Calculated properties

HSE06 gives TiOF₂ in P4/mmm (P = 3 GPa) a calculated band gap of 3.8 eV. In experiments on TiOF2 (cubic, Pm-3m) at ambient pressure, the band gap is 2.97 eV (powder, UV-Vis diffuse reflectance). LDA predicts that CoCuAl in Pm (P = 2.5 GPa) has a magnetic moment of 0.1 μB per atom. PBE+D3 gives CdZn₅S₅Se in P3m1 a volume of 21 Å³ per atom. PW91 gives HfIr₂NiSi₄ in Pm (remark: doubtful: it includes the strain energy of another functional's geometry) a formation energy of -0.4 eV per atom. SevenNet-l3i5 (machine-learned potential) predicts that BiIn2GaO6 in R3 has a bulk modulus of 145 GPa. PBE predicts that CuAu-ordered AgInSe₂ (biaxially strained by +3% in the (110) plane) has a calculated band gap of 0.0 eV. In the lab, unstrained AgInSe2 (I-42d) shows a band gap of 1.18 eV. rev-vdW-DF2 gives VSnHfSe₆ in P3m1 a formation energy of -0.7 eV per atom. PBEsol predicts that PbCaSb₄O₁₂ in P3̄1m (uniaxial strain ε = -2% along [11̄00]) has a calculated smallest direct gap of 2.947 eV. MACE-MPA-0 (machine-learned potential) predicts that InGaNSb in R3m (+2% biaxial strain parallel to (0001), zero out-of-plane strain) has an energy relative to the unstrained cell of 6.400 meV/atom and a mean in-plane stress, positive in tension of 2.232 GPa. LDA predicts that Ga₂InB₃Sb₆ in R3 (P = 3 GPa) has a calculated band gap of 0.0 eV. PBEsol predicts that Sn4C3Ge in P3m1 (-0.75% biaxial strain in the (11-20) plane) has a density of states within about 0.2 eV of the Fermi level of 0.244 states/eV per atom, an energy relative to the unstrained cell of 1.170 meV/atom and a mean in-plane stress, positive in tension of -1.059 GPa. PBE+U gives NaCaCrF₆ in P3̄1c a largest spin moment on one atom of 2.910 μB. r²SCAN predicts that LaLuAl₂O₆ in I4̄2m (biaxially strained by -1% in the (001) plane) has a calculated band gap of 4.3 eV. rSCAN gives a sheet of SnGeSeTe (-1.6% in-plane uniaxial strain perpendicular to the shortest lattice vector) a calculated band gap of 0.8 eV. PBE gives ScGaAl₂N₄ in P4̄2m (biaxially strained by +1.6% in the (001) plane) a calculated smallest direct gap of 3.029 eV. PBEsol predicts that Sn₂SiGeO₈ in Cmmm (P = 2 GPa) has a lattice constant a of 6.341 Å, a lattice constant b of 6.464 Å, a lattice constant c of 6.002 Å, a density of 6.293 g/cm³, a mean distance to the nearest neighbour of 1.858 Å and a shortest distance from Si to its first shell of neighbours of 1.780 Å. LDA gives Y2Ga2AlInN6 in P1 (-0.75% uniaxial strain along [001]) an electron effective mass of 0.38 electron masses. PBEsol predicts that a sheet of ordered In₀.₅Ga₀.₅Te has a mean distance to the nearest neighbour of 2.677 Å, a height between the outermost atoms of 5.281 Å, a lattice constant a of 4.162 Å and a mean distance from the Te site to its 3 nearest neighbours of 2.753 Å. PBEsol gives Al3BN4 in P-43m (+3.6% biaxial strain in the (001) plane, other dimensions held) an electron effective mass of 0.49 electron masses. PET-OMat-S+D3(BJ) (machine-learned potential) gives Bi2In2Se3Te3 in Cm a volume of 30 Å³ per atom. MACE-MPA-0 (machine-learned potential) predicts that Ti₃Co₂Ni₂Si₅ in Pmm2 has a formation energy of -0.5 eV per atom. rev-vdW-DF2 predicts that MoSnS2Se2 in P3m1 has a formation energy of -0.4 eV per atom. PBEsol gives ZrMoMn₂Ru₄ in R3̄m (biaxially strained by +1.5% in the (0001) plane) a density of states within about 0.2 eV of the Fermi level of 0.727 states/eV per atom, a spin polarisation near the Fermi level of 62.07 %, a largest spin moment on one atom of 3.301 μB, an energy relative to the unstrained cell of 7.664 meV/atom and a mean in-plane stress, positive in tension of 5.949 GPa. HSE06@PBE gives ZnGaAlO₄ in Imma a calculated band gap of 5.0 eV.